r2SCAN+U and HSE06 gives La2MgMoO6 (space group P-1) a static dielectric constant ε_0 of 25.8.

r2SCAN and r2SCAN+rVV10 gives hexagonal Sr5As3H (space group P6_3/mcm) a static dielectric constant ε_0 of 26.5.

r2SCAN+U and HSE06 gives triclinic VMnBiO5 (space group P-1) a static dielectric constant ε_0 of 16.2.

r2SCAN+U+rVV10 and HSE06 predicts that trigonal iron(III) chloride (space group P312) has a static dielectric constant ε_0 of 8.3.

r2SCAN and r2SCAN+rVV10 gives rhombohedral InGeSe (space group R-3m) a static dielectric constant ε_0 of 11.6.

r2SCAN meta-GGA predicts that cubic IrBaNaH6 (space group F-43m) has a static dielectric constant ε_0 of 9.3.

r2SCAN and HSE06 gives melilite-type CuBa2Ge2O7 a static dielectric constant ε_0 of 9.6. In experiments on it, the static permittivity is 9.43 (polycrystal, 97% dense, Hakki-Coleman resonator).

r2SCAN meta-GGA gives monoclinic Zn2Si2As3P (space group C2) a static dielectric constant ε_0 of 12.3.

r2SCAN meta-GGA predicts that tetragonal CuAgBa2Te2F2 (space group P-4m2) has a static dielectric constant ε_0 of 15.2.

r2SCAN+U and HSE06 predicts that cubic rubidium manganese trifluoride has a static dielectric constant ε_0 of 7.9. Experiment gives RbMnF3 (Pm-3m) a static permittivity of 7.1 (single crystal, infrared reflectivity at room temperature).

r2SCAN and r2SCAN+rVV10 gives triclinic LiC5H3O2N4·2H2O (space group P1) a static dielectric constant ε_0 of 4.1.

r2SCAN+U and HSE06 predicts that monoclinic VHfSrO5 (space group C2/c) has a static dielectric constant ε_0 of 24.8.